- VTaSe$_4$ (P$\bar{6}$m2), +1.6% biaxial strain in the (0001) plane: PBE+D3(BJ) mean atomic volume 20 Å³ per atom
- TaW$_3$S$_7$Se (P3m1), -1.5% biaxial strain in the (0001) plane: rev-vdW-DF2 mean atomic volume 18 Å³ per atom
- ScAlN$_2$ (R$\bar{3}$m): PBE mean atomic volume 10 Å³ per atom
- Cd5HgS2Se4 (P3m1), +0.8% biaxial strain in the (0001) plane: Stillinger-Weber (force field) mean atomic volume 27 Å³ per atom
- LaY$_3$Mn$_4$O$_{12}$ (P$\bar{4}$2m): PBE+U mean atomic volume 12 Å³ per atom
- zinc-blende ZnS: PET-MAD-S 1.6 (machine-learned potential) mean atomic volume 20 Å³ per atom [experimental value: volume = 19.84 Å³/atom (diffraction)]
- Sc3GaAlN5 (Cm): PBEsol mean atomic volume 10 Å³ per atom
- Nb$_5$N$_6$ (P6$_3$/mcm): PBE mean atomic volume 11 Å³ per atom [experimental value: volume = 11.02 Å³/atom (diffraction)]
- MgZn3O4 (P3m1), -2.4% biaxial strain in the (0001) plane: rigid-ion Morse (force field) mean atomic volume 12 Å³ per atom
- K$_2$AgTiF$_6$ (Fm$\bar{3}$m): SevenNet-l3i5 (machine-learned potential) mean atomic volume 17 Å³ per atom
- In$_4$Ga$_2$PAs$_5$ (C2): SevenNet-0 (machine-learned potential) mean atomic volume 27 Å³ per atom
- LaAsAl$_2$O$_6$ (R32): r2SCAN mean atomic volume 10 Å³ per atom
- Ga$_3$Al$_3$As$_5$Sb (P3m1), -2% biaxial strain in the (0001) plane: PBEsol mean atomic volume 23 Å³ per atom
- Ba$_2$SnPbO$_6$ (Fm$\bar{3}$m), -1% biaxial strain in the (001) plane: PET-MAD-S 1.6+D3(BJ) (machine-learned potential) mean atomic volume 15 Å³ per atom
- W$_2$TiReS$_8$ (P3m1), -2% uniaxial strain along [11-20]: PBE+D3(BJ) mean atomic volume 17 Å³ per atom
- Al2NP (P3m1): PET-OMat-S (machine-learned potential) mean atomic volume 15 Å³ per atom
- Ca2TiNbO6 (P4/mmm): SevenNet-0 (machine-learned potential) mean atomic volume 13 Å³ per atom
- Mn3Fe2RuAs3 (Amm2), +1.6% uniaxial strain along [100]: PBE mean atomic volume 14 Å³ per atom
- TaWN$_2$ (Imm2): PBE mean atomic volume 11 Å³ per atom
- HgSnNAs (P3m1): PET-OMAD-S (machine-learned potential) mean atomic volume 22 Å³ per atom
- CaCo$_2$O$_4$ (Cmcm): PET-OMat-S (machine-learned potential) mean atomic volume 11 Å³ per atom
- GaAl$_5$As$_6$ (Pmm2), +1.5% biaxial strain in the (001) plane: PBE mean atomic volume 24 Å³ per atom
- Ti$_4$Al$_2$CN (P$\bar{3}$m1), -1% biaxial strain in the (0001) plane: PBE mean atomic volume 13 Å³ per atom
- Ag$_2$Al$_2$Se$_3$Te (C2): PET-MAD-S 1.6+D3(BJ) (machine-learned potential) mean atomic volume 26 Å³ per atom